Calculated properties

## YAlO$_3$ (yttrium monoaluminate) (space group R32)
optB88-vdW results
volume: 11.7 Å³/atom
lab value: YAlO3 (P63/mmc): volume = 12.34 Å³/atom (diffraction)

## lutetium zirconium nitride Lu$_3$ZrN$_4$ (space group Pm$\bar{3}$m)
r²SCAN results
volume: 12.8 Å³/atom

## monoclinic tungstic oxide (space group P2$_1$/c)
PET-OMat-S (machine-learned potential) results
remark: doubtful
volume: 14.3 Å³/atom
lab value: volume = 13.22 Å³/atom (diffraction)

## ordered Ge$_{0.9}$Si$_{0.1}$ (space group R3m), -1% [11$\bar{2}$0] uniaxial strain
LDA results
volume: 21.8 Å³/atom

## scandium indium nitride Sc$_2$InN$_3$ (space group Immm), -3% [010] uniaxial strain
PET-OMAD-S+D3(BJ) (machine-learned potential) results
volume: 11.2 Å³/atom

## ReMoS$_3$Se (space group P3m1)
PBE+D3(BJ) results
volume: 17.5 Å³/atom

## L11 PtCu (space group R$\bar{3}$m), at 12 GPa
r²SCAN results
volume: 13.0 Å³/atom

## ZrSi$_2$O$_6$ (space group C222)
PBE results
volume: 17.4 Å³/atom

## ordered W$_{0.25}$Mo$_{0.75}$O$_2$ (space group R$\bar{3}$)
MACE-MPA-0 (machine-learned potential) results
volume: 11.5 Å³/atom

## GaAl$_2$B$_2$As$_5$ (space group Imm2)
MACE-MPA-0+D3(BJ) (machine-learned potential) results
volume: 18.7 Å³/atom

## ordered Ca$_{0.5}$Sr$_{0.5}$PbO$_3$ (space group P4/mmm)
PBEsol results
volume: 15.0 Å³/atom

## SrAuBi (space group P63/mmc)
r²SCAN results
volume: 30.1 Å³/atom
lab value: volume = 28.80 Å³/atom (diffraction)

## HfVO4 (space group P-4m2)
SevenNet-l3i5 (machine-learned potential) results
volume: 10.7 Å³/atom

## TaSe$_2$ (tantalum(IV) selenide) (space group P6$_3$/mmc), at 4 GPa
optB88-vdW results
volume: 21.3 Å³/atom
lab value: TaSe2 (P63/mmc) at ambient pressure: volume = 21.58 Å³/atom (diffraction)

## Au$_2$O$_3$ (digold trioxide) (space group Fdd2), at 2 GPa
PET-OMat-S (machine-learned potential) results
volume: 13.5 Å³/atom
lab value: Au2O3 (Fdd2) at ambient pressure: volume = 12.95 Å³/atom (diffraction)

## Na$_3$TaSb$_2$O$_9$ (space group P$\bar{3}$m1)
LDA results
volume: 11.8 Å³/atom

## barium titanium tin oxide Ba$_2$TiSnO$_6$ (space group Pmm2), -0.8% [001] uniaxial strain
rigid-ion Morse (force field) results
remark: doubtful
volume: 13.4 Å³/atom

## zinc-blende gallium(III) antimonide (space group F$\bar{4}$3m)
PBE results
volume: 30.0 Å³/atom

## 21R-SiC (space group R3m), +1.5% uniaxial strain along [0001]
PET-MAD-S 1.6+D3(BJ) (machine-learned potential) results
volume: 10.4 Å³/atom
lab value: unstrained SiC (P3m1): volume = 10.34 Å³/atom (diffraction)

## CeRuPO (space group P4/nmm), at 15 GPa
PBEsol results
volume: 14.2 Å³/atom

## Li2TaNbO6 (space group C2)
MACE-MPA-0 (machine-learned potential) results
volume: 12.6 Å³/atom

## manganese mercury telluride Mn$_2$HgTe$_3$ (space group I$\bar{4}$m2), moments aligned ferromagnetically
r²SCAN results
volume: 33.2 Å³/atom

## molybdenum platinum selenide MoPtSe$_4$ (space group Cmmm)
PBE results
volume: 22.4 Å³/atom

## rock-salt lutetium monotelluride
revTPSS results
volume: 26.8 Å³/atom
lab value: volume = 26.48 Å³/atom (diffraction)